Calculated properties

## YAlO3 [Imma]
SevenNet-0+D3(BJ) (machine-learned potential) results
shear modulus (Hill average): 89.62 GPa
Young's modulus (Hill average): 232.5 GPa
energy relative to the R-3c structure: -2.89 meV/atom
Poisson's ratio (Hill average): 0.297
longitudinal speed of sound in a polycrystal: 7.634 km/s
transverse speed of sound in a polycrystal: 4.101 km/s
measured: YAlO3 (Pnma): longitudinal speed of sound = 8.13 km/s (at room temperature, from the elastic moduli and density); YAlO3 (perovskite structure, Pnma): transverse speed of sound = 4.57 km/s (polycrystal)

## Fe2CoNi [P4/mmm], (001) plane strained biaxially by -0.5%
DFT (LDA) results
lattice constant a: 2.402 Å
lattice constant c: 6.925 Å
density: 9.535 g/cm³
mean distance to the nearest neighbour: 2.401 Å
shortest distance from Co to its first shell of neighbours: 2.401 Å
longest distance from Co to its first shell of neighbours: 2.402 Å

## GaAlP2 [P-4m2], (001) plane strained biaxially by +1%
SevenNet-l3i5 (machine-learned potential) results
energy relative to the unstrained cell: 1.379 meV/atom
mean in-plane stress, positive in tension: 1.055 GPa

## Y2Ti2O3S3 [P-4m2], at 5 GPa
DFT-PBEsol results
magnetic moment: 0.1 μB per atom

## Pd3Cu [Pmmm]
DFT-r2SCAN results
density of states within about 0.2 eV of the Fermi level: 1.330 states/eV per atom
mean Fermi velocity: 2.404 10⁵ m/s

## In3Ga3NAs5 [Pm], -1.6% uniaxial deformation along [001]
DFT-PBEsol results
volume: 23 Å³ per atom

## In3GaN2As2 [R3m]
SevenNet-l3i5 (machine-learned potential) results
lowest optical phonon at the zone centre (negative if imaginary): 20.33 cm⁻¹

## Ba2Mn2Sb2O [P63/mmc], (0001) plane strained biaxially by -1%
DFT-PBEsol results
magnetic moment: 1.4 μB per atom

## normal spinel CuGa2O4
PET-OMat-S (machine-learned potential) results
volume: 11 Å³ per atom

## NaLiSe [P4/nmm]
DFT (LDA) results
elastic constant C33: 61.76 GPa
elastic constant C44: 21.46 GPa
Poisson's ratio (Hill average): 0.237
longitudinal speed of sound in a polycrystal: 4.523 km/s
transverse speed of sound in a polycrystal: 2.656 km/s
elastic Debye temperature: 319.1 K

## Al2TaNbO8 [Cm]
DFT-PBE results
electron effective mass: 1.48 electron masses

## PtNiSi2 [P4mm], +2% uniaxial deformation along [100]
DFT-r2SCAN results
density of states within about 0.2 eV of the Fermi level: 0.247 states/eV per atom
mean Fermi velocity: 5.814 10⁵ m/s
energy relative to the unstrained cell: 1.568 meV/atom
uniaxial stress, positive in tension: 1.729 GPa